DFT results

Zr6N in P-31m, +0.5% uniaxial strain along [11-20] by DFT-r2SCAN → lattice constant a 5.685 Å, c-axis length 5.175 Å, density 6.414 g cm⁻³, average nearest-neighbor distance 2.258 Å, minimum distance from Zr to its nearest neighbors 2.256 Å, distance from Zr to its farthest first-shell neighbor 2.263 Å
Fe11Si5 in Pm-3m, No. 221 by DFT-r2SCAN → lattice constant a 5.535 Å, density 7.389 g cm⁻³, average nearest-neighbor distance 2.383 Å
La3Cu2Ge4 in C2/m, No. 12, uniaxial [100] strain of +2.4% by DFT-r2SCAN → lattice constant a 11.63 Å, b 4.223 Å, c-axis length 8.442 Å, density 6.770 g cm⁻³, average nearest-neighbor distance 2.657 Å, minimum distance from La to its nearest neighbors 3.208 Å
InGaS3 in P61, +1% biaxial strain in the (0001) plane by DFT-HSE06 → lattice constant a 6.859 Å, c-axis length 18.03 Å, density 3.808 g cm⁻³, average nearest-neighbor distance 2.317 Å, minimum distance from In to its nearest neighbors 2.502 Å, distance from In to its farthest first-shell neighbor 2.681 Å; vs lab value: unstrained InGaS3 (hexagonal, P65): a = 6.6, c = 17.9 Å (single crystal, 100 K, single-crystal X-ray diffraction)
Fe3Sn2 in R-3m, at 3 GPa by DFT-PBEsol → lattice constant a 5.212 Å, c-axis length 19.22 Å, density 8.922 g cm⁻³, average nearest-neighbor distance 2.550 Å, minimum distance from Fe to its nearest neighbors 2.493 Å, distance from Fe to its farthest first-shell neighbor 2.730 Å; vs lab value: Fe3Sn2 (R-3m) at ambient pressure: a = 5.34, c = 19.8 Å
La5P4Sb in C2/m by DFT-PBEsol → lattice constant a 14.25 Å, b 4.276 Å, c-axis length 10.55 Å, density 5.585 g cm⁻³, average nearest-neighbor distance 2.979 Å, β (conventional cell) 119.6 degrees
Ba3NiO4 in R-3c, No. 167, biaxial ε∥ = -0.5%, (0001) plane by DFT-PBEsol → lattice constant a 7.700 Å, c-axis length 16.57 Å, density 6.263 g cm⁻³, average nearest-neighbor distance 2.251 Å, minimum distance from O to its nearest neighbors 1.810 Å, distance from O to its farthest first-shell neighbor 2.697 Å
Si3GeC6 in Cm, -1.2% uniaxial strain along [100] by DFT-r2SCAN → lattice constant a 10.03 Å, b 3.015 Å, c-axis length 7.393 Å, density 3.885 g cm⁻³, average nearest-neighbor distance 1.718 Å, minimum distance from Si to its nearest neighbors 1.874 Å
CsRbHgTe in F-43m, No. 216 by DFT-HSE06 → lattice constant a 8.906 Å, density 5.140 g cm⁻³, average nearest-neighbor distance 3.856 Å
Ca8BiSbTe4Br2 in C222 by DFT-HSE06 → lattice constant a 9.013 Å, b 12.66 Å, c-axis length 9.029 Å, density 4.261 g cm⁻³, average nearest-neighbor distance 3.132 Å
Cs2NbI6 in Fm-3m, No. 225 by DFT-r2SCAN → lattice constant a 11.65 Å, density 4.701 g cm⁻³, average nearest-neighbor distance 3.101 Å, minimum distance from Cs to its nearest neighbors 4.122 Å, distance from Cs to its farthest first-shell neighbor 4.122 Å
carbon in C2/m, No. 12, uniaxial [100] strain of -1% by DFT-r2SCAN → lattice constant a 6.974 Å, b 2.516 Å, c-axis length 4.284 Å, density 3.302 g cm⁻³, average nearest-neighbor distance 1.510 Å, minimum distance from C to its nearest neighbors 1.506 Å; vs lab value: unstrained C (phase not stated): density = 3.5 g/cm³ (293 K, higher of two allotrope values)